DFT results

## Ti2ZrBa3O9 [Pmm2], shear strain of +2.25% between the [100] and [010] directions
PBE results
elastic strain energy: 2.215 meV per atom
shear component of the stress tensor: 2.256 GPa

## Mo4SSeTe6 [Pm], +0.5% uniaxial strain along [010]
PBE+D3(BJ) results
remark: doubtful
conduction-band effective mass: 0.56 m₀

## Ti2SrBaO6 [Pm], biaxial ε∥ = -0.8%, (100) plane
PBEsol results
a-axis lattice constant: 4.008 Å
lattice parameter b: 3.899 Å
c lattice constant: 7.849 Å
density ρ: 5.640 g/cm3
average nearest-neighbor distance: 2.064 Å
shortest bond length from Ti to its first coordination sphere: 1.853 Å

## A-La2O3
PBE results
bulk modulus: 115 GPa
experimental value: bulk modulus 113 GPa (A-type hexagonal)

## GaCuO2 [I4mm], P = 8 GPa
r²SCAN+D3(BJ) results
a-axis lattice constant: 3.850 Å
c lattice constant: 6.132 Å
density ρ: 6.038 g/cm3
average nearest-neighbor distance: 1.950 Å
experimental value: GaCuO2 (R-3m) at ambient pressure: density 6.034 g/cm³ (X-ray)

## HgCd4S5 [Imm2]
r²SCAN results
ΔEf: -0.70 eV/atom

## AlB4N5 [R3m]
PET-MAD-S 1.6 (machine-learned potential) results
volume per atom: 6.8 Å³ per atom

## ZnCd3SSe3 [R3m]
PBE results
volume per atom: 27.1 Å³ per atom

## RbCsCl2 [P4/mmm], biaxial ε∥ = +1%, (001) plane
PBE results
elastic strain energy: 0.614 meV per atom
half-trace of the in-plane stress tensor (compression negative): 0.377 GPa

## Sn5S4Se [Immm], biaxial ε∥ = +1%, (001) plane
LDA results
elastic strain energy: 1.730 meV per atom
half-trace of the in-plane stress tensor (compression negative): 1.159 GPa

## Cd3Pd [Pm-3m], using the PdAu3 cell parameters
PBE results
average nearest-neighbor distance: 2.899 Å
mean bond length between the Cd site and its 12 nearest neighbours: 2.899 Å

## NiZn [P4/mmm], on the lattice of PdZn
MS2 results
density of states within about 0.2 eV of the Fermi energy: 0.360 states/eV per atom
mean carrier speed at the Fermi energy: 6.198 10⁵ m/s
maximum local spin moment: 0.000 μB

## NaAg3Li4S4 [P-43m]
MACE-MPA-0 (machine-learned potential) results
polycrystalline longitudinal sound velocity: 4.189 km/s
transverse sound velocity vt of the polycrystalline aggregate: 2.050 km/s
Debye temperature from elastic constants: 258.1 K

## Nb4VN5 [P-6m2], +2% biaxial strain in the (0001) plane
PET-OMat-S (machine-learned potential) results
elastic strain energy: 17.24 meV per atom
half-trace of the in-plane stress tensor (compression negative): 12.52 GPa

## CoNi4Si10 [C2/m]
PBEsol results
ΔEf: -0.50 eV/atom

## VRuO3 [R3c]
PBE results
remark: not the ground state
magnetic moment per atom: 0.00 μ_B/atom

## V2MnSr3O9 [P1]
r²SCAN results
magnetic moment per atom: 0.33 μ_B/atom

## PtNa3O2 [P4_2/mnm]
MACE-MPA-0 (machine-learned potential) results
volume per atom: 16.7 Å³ per atom

## InScY2N4 [Cmme]
LDA results
calculated band gap Eg: 0.71 eV

## B2 NiMn [Pm-3m], -4.5% uniaxial strain along [111], other dimensions held
PW91 results
magnetic moment per atom: 2.13 μ_B/atom

## TiHfSe2Te2, ultrathin sheet, uniaxial strain εyy = +1.2%, y in-plane and ⊥ shortest lattice vector
PBEsol results
density of states within about 0.2 eV of the Fermi energy: 0.275 states/eV per atom

## Mn2PtMo [F-43m]
MACE-MPA-0 (machine-learned potential) results
C11: 104.4 GPa
C12: 179.5 GPa
C44: 95.67 GPa

## Zr3MgSr4O10 [I-4m2], using the Sr4MgTi3O10 cell parameters
PBEsol results
remark: doubtful: the average over energy may be far from the value at the Fermi level itself, and can even change the other way
density of states within about 0.4 eV of the Fermi energy: 0.251 states/eV per atom

## GaIn3Sb4 [P3m1]
PBE results
remark: doubtful
density of states within about 0.2 eV of the Fermi energy: 0.027 states/eV per atom

## ScGe2TaS6 [Fm-3m]
PBE results
density of states within about 0.2 eV of the Fermi energy: 0.316 states/eV per atom

## Ti2CN [P4/mmm]
SevenNet-l3i5 (machine-learned potential) results
polycrystalline shear modulus in the Voigt-Reuss-Hill approximation: 161.1 GPa
VRH Young's modulus: 400.6 GPa
C11: 463.4 GPa
C12: 159.2 GPa
C13: 147.1 GPa
C33: 510.7 GPa
experimental value: Ti2CN (alloy, Fm-3m): Young's modulus 430 GPa (sound velocity)

## BiInCu6 [Pmm2], (001) biaxial strain, ε∥ = +3.6%, ε⊥ = 0
PBEsol results
density of states within about 0.2 eV of the Fermi energy: 0.310 states/eV per atom

## ferroelectric TaLiO3, (11-20) biaxial strain, ε∥ = +2.4%, ε⊥ = 0
vdW-DF-cx results
calculated band gap Eg: 3.47 eV
experimental value: unstrained TaLiO3 (R3c): band gap 4.7 eV

## S2MoO9 [P-3m1]
PBEsol results
volume per atom: 10.3 Å³ per atom

## Cs3RbLi2In2F12 [R3m]
PET-MAD-S 1.6 (machine-learned potential) results
ΔEf: -3.03 eV/atom

## NbTiO4 [I-4m2]
SevenNet-0 (machine-learned potential) results
volume per atom: 12.7 Å³ per atom

## CoPdOS [R3m], biaxial ε∥ = +2%, (11-20) plane
PET-MAD-S 1.6 (machine-learned potential) results
volume per atom: 13.0 Å³ per atom